When Mn4O3F5 [Imm2] is calculated with PBE+U, the total magnetic moment per atom is 1.42 μB/atom. We ran PBE on CdZnSe2 [P-4m2] (remark: without LO-TO splitting) and found that its highest phonon wavenumber at q = 0 (without LO–TO splitting) is 185 cm^-1. When Al2Se3 [P61] is calculated with PET-OMAD-S (machine-learned potential), the volume per atom is 24.2 A^3/atom. When Al2Se3 (Cc) is measured, the volume is 24.63 Å³/atom (diffraction). When MnVO3 [R-3] (P = 6 GPa) is calculated with PBEsol, the total magnetic moment per atom is 0.80 μB/atom. We ran PBE+D3(BJ) on TaWMo2S8 [Pmm2] (under uniaxial strain of +1.2% in the [100] direction) and found that its calculated bandgap is 0.00 eV. When GaSc3N4 [C2/m] is calculated with PBEsol, the calculated minimum direct band gap is 1.235 eV. We ran PBE on Ce3HfO8 [P4/mmm] and found that its a-axis lattice constant is 3.786 Å, its c is 10.78 Å, its mass density is 7.811 g cm⁻³, its average nearest-neighbor distance ⟨dNN⟩ is 2.308 Å, its minimum distance from O to its nearest neighbors is 2.259 Å and its longest center-to-vertex distance in the O coordination polyhedron is 2.773 Å. We ran optB88-vdW on Pb4Sn2P2O13 [Imm2] and found that its formation enthalpy is -1.59 eV atom⁻¹. When a two-dimensional (2D) nanosheet of NbReS4 is calculated with PBE, the calculated bandgap is 1.23 eV. We ran PBEsol on Ba2FeNbO6 [P4/mmm] ((110) biaxial strain, ε∥ = +1.6%, ε⊥ = 0) and found that its average nearest-neighbor distance ⟨dNN⟩ is 2.151 Å, its minimum distance from Ba to its nearest neighbors is 2.784 Å and its longest center-to-vertex distance in the Ba coordination polyhedron is 3.027 Å. We ran WC on InNaO [P4/mmm] and found that its average DOS within approximately ±0.2 eV of the Fermi level is 0.218 states/eV per atom. We ran r2SCAN+rVV10 on CsGeBrI2 [P4/mmm] and found that its calculated bandgap is 0.56 eV. We ran revTPSS on C15b Laves phase MgCu4Sn (remark: doubtful) and found that its average DOS within approximately ±0.2 eV of the Fermi level is 0.152 states/eV per atom. We ran PBEsol on AgCdO2 [R-3m] and found that its volume per atom is 12.6 A^3/atom. When GdNi9Sn4 [I4/mcm] is calculated with PBE+U, the formation enthalpy is -0.25 eV atom⁻¹. When Ge2BiGaTe5 [P3m1] is calculated with SevenNet-l3i5 (machine-learned potential) (remark: doubtful: it includes the strain energy of another functional's geometry), the formation enthalpy is -0.15 eV atom⁻¹. When YMnTlO4 [P4/nmm] is calculated with PBE+U, the formation enthalpy is -2.37 eV atom⁻¹. We ran PBE on MgTiCl3 [Cmcm] (remark: doubtful) and found that its average DOS within approximately ±0.2 eV of the Fermi level is 0.287 states/eV per atom and its spin polarisation in the vicinity of the Fermi level is 84.80 %. When BaMo6S8 [R-3] (-1.5% biaxial strain in the (0001) plane) is calculated with PBEsol, the volume per atom is 18.4 A^3/atom. In experiments on unstrained BaMo6S8 (R-3), the volume is 19.54 Å³/atom (177 K, diffraction). When YPbPTe [P4/mmm] is calculated with vdW-DF-cx, the minimum optical phonon frequency ω_min at the Γ point (imaginary modes negative) is -52.12 cm^-1. When NaCoO2 [Pmmn] is calculated with PBE (remark: doubtful), the total magnetic moment per atom is 0.18 μB/atom. We ran LDA on Co2NiGe6 [P-3m1] and found that its mass density is 7.881 g cm⁻³, its average nearest-neighbor distance ⟨dNN⟩ is 2.384 Å, its a-axis lattice constant is 3.944 Å, its c is 9.579 Å and its mean distance between the Ge site and its first-shell neighbors is 2.532 Å. We ran MACE-MPA-0 (machine-learned potential) on Al2GaAs3 [Imm2] and found that its formation enthalpy is -0.44 eV atom⁻¹. We ran PBEsol on rock-salt InAs and found that its average DOS within approximately ±0.2 eV of the Fermi level is 0.558 states/eV per atom, its ⟨vF⟩ is 8.481 10⁵ m/s, its Voigt–Reuss–Hill shear modulus is 29.75 GPa, its VRH-averaged elastic modulus E is 78.55 GPa, its elastic stiffness constant C11 is 152.5 GPa and its elastic stiffness constant C12 is 32.88 GPa. In the lab, InAs (F-43m) shows a shear modulus of 28 GPa and a Young's modulus of 76 GPa (polycrystal).